DFT results

CoNi5Si6 (Pmm2) by PBEsol -> lattice parameter a 2.953 Å, cell length b 3.257 Å, cell length c 14.02 Å, density 6.417 g/cm3, avg. NN distance rNN 2.315 Å
Ta4Nb7 (P-1), 6 GPa by r2SCAN -> lattice parameter a 2.840 Å, cell length b 7.116 Å, cell length c 9.670 Å, density 11.86 g/cm3, avg. NN distance rNN 2.810 Å, minimum first-shell distance around Ta 2.812 Å
SrHOF (P63mc), +3% shear deformation between [1-100] and [11-20] by mBJ -> electron effective mass 0.61 m0
Co4P4Se3S (R3) by SCAN -> electron effective mass 2.91 m0
Mn2FePt2CoAl2 (P-4m2) by PET-OMat-S (machine-learned potential) -> incompressibility 186 GPa
β-tetrathiafulvalene (C6H4S4), 1 GPa by r2SCAN+D3(BJ) (remark: without LO-TO splitting) -> highest Γ-point phonon frequency 3236 cm^-1
Pd2CuSn (P4/mmm) by HSE06 -> D(E) averaged from about 0.2 eV below to about 0.2 eV above EF 0.361 states/eV per atom, average electron speed at the Fermi level 7.137 10⁵ m/s, G_VRH 45.81 GPa, polycrystalline Young's modulus (Hill) 124.6 GPa, C11 188.9 GPa, C12 111.7 GPa
ordered Cd0.5Mg0.5O (I-42d) by HSE06 -> computed VBM–CBM gap 2.7 eV
La2FeRhGe4 (Amm2), +1.5% biaxial strain in the (010) plane by TM (remark: doubtful: the average over energy may be far from the value at the Fermi level itself, and can even change the other way) -> D(E) averaged from about 0.2 eV below to about 0.2 eV above EF 0.453 states/eV per atom
kyanite (Al2SiO5), -3.6% biaxial strain parallel to (100), zero out-of-plane strain by HSE06 -> computed min. direct gap 8.585 eV [measured: unstrained Al2SiO5 (kyanite, P-1): band gap = 9.4 eV (300 K, normal-incidence specular reflectance)]
CaPdP (Pmc21) by PBEsol -> volume per atom 19 A^3/atom
Zr3TaSe8 (R-3m) by PBEsol -> D(E) averaged from about 0.4 eV below to about 0.4 eV above EF 0.329 states/eV per atom
Ti4CdSiC2 (P-6m2), constrained to the Ti4InSiC2 lattice by r2SCAN -> incompressibility 144 GPa
MnCr2GeSe6 (R3) by MACE-MPA-0 (machine-learned potential) (remark: without LO-TO splitting) -> highest Γ-point phonon frequency 204 cm^-1
VPd3 (Pm-3m), uniaxial [001] strain of +1.5% by LDA -> magnetic moment per atom 0.3 μ_B/atom
2H-LiTaSe2 (P63/mmc) by SevenNet-0 (machine-learned potential) -> C44 16.82 GPa, isotropic Poisson ratio (VRH) 0.328, longitudinal acoustic velocity (polycrystalline average) 3.477 km/s, S-wave velocity of the polycrystalline material 1.759 km/s, Debye temperature from elastic constants 222.1 K
Ti4Mn3Pd (P4/mmm) by SevenNet-l3i5 (machine-learned potential) -> lowest Γ-point phonon frequency excluding acoustic modes (imaginary reported as negative) 105.1 cm^-1
Ag2VPO6 (C2/m), +2% biaxial strain parallel to (100) by RS-DDH -> computed VBM–CBM gap 3.8 eV
TaTiW2Co8 (P3m1) by r2SCAN -> volume per atom 12 A^3/atom
SnPbS2 (Pmmm) by r2SCAN -> computed VBM–CBM gap 0.0 eV [measured: SnPbS2 (Pnma): optical gap = 1.05 eV]
Sr2UCoO6 (Fm-3m) by r2SCAN (remark: doubtful) -> D(E) averaged from about 0.2 eV below to about 0.2 eV above EF 0.591 states/eV per atom, electron spin polarization in an energy window around EF -86.60 %
Sr2ZrAu3Sb4 (P-4m2) by PBEsol -> incompressibility 74 GPa
C6H6In2Br2Se4 (P-1), at 1 GPa by HSE06+D3 -> volume per atom 18 A^3/atom
SrCaRu2O6 (C2/m) by r2SCAN (remark: doubtful: two programs disagree under PBEsol) -> cell length c 14.69 Å
Ti4AlSnC2 (P-6m2) by LDA -> formation energy -0.8 eV per atom
ilmenite-type NiTiO3 by r2SCAN -> formation energy -2.5 eV per atom [measured: formation enthalpy = -1202 kJ/mol, or -2.492 eV/atom (298 K, Kubaschewski's thermochemical tables)]
wurtzite CdS (P63mc), +2% biaxial strain parallel to (10-10), zero out-of-plane strain by LDA (VWN) -> computed min. direct gap 0.797 eV [measured: unstrained CdS (P63mc): band gap = 2.4 eV (295 K)]
AlIn (Pmma) by PBEsol -> D(E) averaged from about 0.4 eV below to about 0.4 eV above EF 0.460 states/eV per atom
Pu2Pt2Sn (P4/mbm) by PET-OMat-S (machine-learned potential) -> lowest Γ-point phonon frequency excluding acoustic modes (imaginary reported as negative) 49.90 cm^-1
Cs3Na6SbAs2O12 (I222) by r2SCAN -> volume per atom 17 A^3/atom
Sc2ZrPd (P4/mmm), -1% biaxial strain parallel to (001) by TASK -> average electron speed at the Fermi level 3.275 10⁵ m/s
Nb4Ag (Fmmm) by r2SCAN -> density 8.957 g/cm3, avg. NN distance rNN 2.776 Å, lattice parameter a 3.365 Å, cell length b 4.415 Å, cell length c 23.93 Å, average nearest-neighbor distance at the 14-coordinate Ag site 3.047 Å